HSE06 predicts that Ga2CuSi2As5 [P1, no. 1] has a volume of 22 A^3/atom. PBEsol predicts that Ga7Ca [Fm-3m, no. 225] has a volume of 19 A^3/atom. r2SCAN+rVV10 predicts that AuLiI4 [P21/c, no. 14] has a volume of 33 A^3/atom. In the lab, it shows a volume of 33.09 Å³/atom (diffraction). r2SCAN+rVV10 gives GaPt2Fe3 [Cmmm, no. 65] a volume of 13 A^3/atom. r2SCAN+rVV10 predicts that half-Heusler BiPdY [F-43m, no. 216] has a volume of 25 A^3/atom. r2SCAN gives Ni17Co3V3P6 [R3m, no. 160] a volume of 11 A^3/atom. r2SCAN predicts that Cu3Ga4AsSe6 [R3] has a volume of 22 A^3/atom. r2SCAN+rVV10 predicts that Hf2InB2 [P63/mmc] has a volume of 15 A^3/atom.